compound & symmetry & system & method & remark & result & experiment \\
\hline
hexagonal niobium diboride & - & -1% uniaxial strain parallel to [11-20] & r²SCAN & - & V/N 9.2 A^3/atom & - \\
lanthanum aluminum germanide & I41md & under biaxial strain of +3.6% in the (001) plane & PBEsol & - & avg. in-plane stress (+ = tension) 3.979 GPa & - \\
galena (lead(II) sulfide) & - & - & PBEsol & - & calculated minimum vertical band gap 0.194 eV & smallest direct gap 0.41 eV (rocksalt, 300 K) \\
Mg2PI & R-3m & - & PBEsol & - & incompressibility 48 GPa & - \\
NiCuAl & P3m1 & - & PBEsol & - & resistivity ρ at 300 K 7.8 μΩ-cm & - \\
rock-salt TiN & Fm-3m & at 10 GPa & PBE & - & V/N 9.3 A^3/atom & TiN (Fm-3m) at ambient pressure: volume 9.51 Å³/atom (diffraction) \\
potassium lutetium sulfide & R-3m & - & r²SCAN & - & V/N 24.8 A^3/atom & volume 24.61 Å³/atom (301 K, diffraction) \\
BaMg2BiAs & C2/m & - & LDA & - & enthalpy of formation -0.80 eV per atom & - \\
γ-TiCu & P4/nmm & at 3 GPa & EAM (force field) & - & V/N 14.5 A^3/atom & TiCu (P4/nmm) at ambient pressure: volume 14.22 Å³/atom (diffraction) \\
aluminum arsenide & - & +1% uniaxial strain parallel to [001] & PBEsol on HSE06 bands + SOC & - & direction-averaged μe at 300 K 475.7 cm2/V·s; electron mobility parallel to the applied stress at 300 K 604.0 cm2/V·s; average electron mobility perpendicular to the stress at 300 K 411.6 cm2/V·s; Tr(μh)/3 at T = 300 K 208.5 cm2/V·s; hole mobility along the stress direction at 300 K 180.1 cm2/V·s; mean hole mobility transverse to the applied stress at 300 K 222.7 cm2/V·s & unstrained AlAs (F-43m): electron mobility 294 cm²/(V s) (295 K, Hall mobility); unstrained AlAs (zincblende, F-43m): hole mobility 0.02 m²/(V s), or 200 cm²/(V s) (298 K) \\
aluminum nitride & - & -1.5% uniaxial strain parallel to [11-20] & PBE & - & calculated minimum vertical band gap 4.287 eV & unstrained AlN (2H, P63mc): band gap 6.2 eV (300 K) \\
cristobalite-type boron phosphate & I-4 & under biaxial strain of +1% in the (001) plane & TASK & doubtful & reciprocal of the direction-averaged inverse hole effective mass 2.355 m0 & - \\
Zr2Ag & I4/mmm & under biaxial strain of -0.75% in the (001) plane & EAM (force field) & doubtful: it relaxed to a cell whose proportions differ from the given one's by over 8% & lowest q = 0 optical phonon frequency ν_opt (minus sign if imaginary) 141.2 1/cm & - \\
NbMo3 & Cmmm & - & PET-MAD-S 1.6 (machine-learned potential) & - & enthalpy of formation -0.03 eV per atom & - \\
ceria (cerium dioxide) & - & under 5 GPa & LDA & - & reciprocal of the direction-averaged inverse hole effective mass 1.282 m0 & - \\
titanium & P6/mmm & +1% strain along the [1-100] axis, no transverse cell relaxation & r²SCAN & - & calculated band gap Eg 0.00 eV & unstrained Ti (P63/mmc): band gap 0 eV (a metal, no gap) \\
c-boron nitride & - & under 8 GPa & B3PW91 & - & calculated minimum vertical band gap 10.95 eV & BN (hexagonal layered, P63/mmc): smallest direct gap 6.36 eV (film, 300 K, photocurrent excitation spectroscopy) \\
Ga2AlN3 & P3m1 & - & PBE & - & V/N 11.4 A^3/atom & - \\
ordered Sc0.5Ga0.25Al0.25N & R3m & - & PET-MAD-S 1.6 (machine-learned potential) & without LO-TO splitting & highest phonon wavenumber at q = 0 (without LO–TO splitting) 751 1/cm & - \\
hcp zinc & P63/mmc & - & PW91 & doubtful & mean density of states in a window of roughly ±0.2 eV centred on EF 0.175 states/eV per atom & - \\
magnesia & - & under biaxial strain of +2% in the (111) plane & HSE06@PBE & - & calculated minimum vertical band gap 6.046 eV & unstrained MgO (rocksalt, Fm-3m): band gap 7.77 eV (300 K) \\
YRh2 & Fd-3m & - & PBEsol & - & V/N 17.2 A^3/atom & volume 17.29 Å³/atom (diffraction) \\
BeCdSSe & P3m1 & -0.75% biaxial strain in the (0001) plane & MACE-MPA-0 (machine-learned potential) & - & energy relative to the unstrained structure 0.621 meV per atom; avg. in-plane stress (+ = tension) -0.619 GPa & - \\
CaZn2P2 & P-3m1 & -3% uniaxial strain along [0001], other dimensions held & LDA (VWN) & - & calculated minimum vertical band gap 0.726 eV & - \\